{"compound": "CoCuAl4", "space_group": "P4/mmm, no. 123", "method": "MACE-MPA-0 (machine-learned potential)", "volume [Å³/atom]": 15.5}
{"compound": "IrPtSi2", "space_group": "Pmn21", "method": "DFT-r2SCAN", "volume [Å³/atom]": 14.6}
{"compound": "CaTi2O4", "space_group": "Cmcm", "method": "DFT-PBE", "volume [Å³/atom]": 10.9, "experimental value": "volume = 10.87 Å³/atom (diffraction)"}
{"compound": "ordered Sn0.5Si0.5O2", "space_group": "C2221, no. 20", "method": "DFT-PBEsol", "volume [Å³/atom]": 16.2}
{"compound": "Ta2NbGe6", "space_group": "C222, no. 21", "method": "DFT-PBE", "volume [Å³/atom]": 16.4}
{"compound": "Cu3Al2", "space_group": "C2/m, no. 12", "method": "MACE-MPA-0 (machine-learned potential)", "volume [Å³/atom]": 13.0}
{"compound": "RhCo", "space_group": "R-3m, no. 166", "method": "DFT-PBE", "volume [Å³/atom]": 12.8}
{"compound": "AlB2-type HfB2", "space_group": "P6/mmm", "method": "DFT-PBEsol", "volume [Å³/atom]": 9.7, "experimental value": "volume = 9.90 Å³/atom (diffraction)"}